Calculated properties

Calculations on TiTa2Nb3 [P4/mmm] (+3% uniaxial strain along [110]) with r²SCAN yield a lowest ω$_{opt}$(Γ) (< 0 if imaginary) of 43.05 1/cm.
Calculations on PdSbAs [Pmn2$_1$, no. 31] with HISS yield a density of states within about 0.2 eV of the Fermi energy of 0.255 states/eV per atom.
Calculations on Hf$_2$Nb$_2$CN$_3$ [P4/mmm, no. 123] with PBEsol yield a cell volume per atom of 11.1 Å^3/atom.
Calculations on TiAuZn$_2$ [F$\bar{4}$3m, no. 216] with vdW-DF yield a lowest ω$_{opt}$(Γ) (< 0 if imaginary) of 134.4 1/cm.
With PBEsol, we obtain for NaF (sodium fluoride) [P6$_3$/mmc, no. 194] (remark: without LO-TO splitting) a maximum zone-center phonon frequency (no LO-TO splitting) of 296 1/cm. In experiments on NaF (Fm-3m), the highest zone-centre phonon is 250.5 cm⁻¹.
With r²SCAN, we obtain for AgCs$_2$AlF$_6$ [Fm$\bar{3}$m, no. 225] a formation enthalpy of -3.08 eV per atom.
Calculations on La$_3$O$_4$Br [P4/mmm, no. 123] with PBEsol yield a modulus of rigidity (Hill average) of 18.69 GPa, an E$_{VRH}$ of 50.50 GPa, an elastic constant C$_{11}$ of 148.8 GPa, an elastic constant C$_{12}$ of 50.75 GPa and an elastic constant C$_{13}$ of 22.02 GPa.
Calculations on Mg$_2$AgAu$_4$ [I4/mmm, no. 139] with HSE06 yield a cell volume per atom of 19.0 Å^3/atom.
Calculations on NiRhAl$_3$ [Cmcm, no. 63] with mBEEF yield a formation enthalpy of -0.81 eV per atom.
With PBEsol, we obtain for Zr3MoPt2Si3 [Amm2] a bulk modulus B of 197 GPa.
Calculations on Ti$_2$InAl$_3$ [Cmmm, no. 65] with PBEsol yield a lowest ω$_{opt}$(Γ) (< 0 if imaginary) of 142.8 1/cm, a λ$_e$-ph of 0.198 and an electronic mean free path ℓ at room temperature of 11.10 nm.
With TM, we obtain for NaBaAgVSe4 [I-4] a net spin moment of 0.12 μB per atom.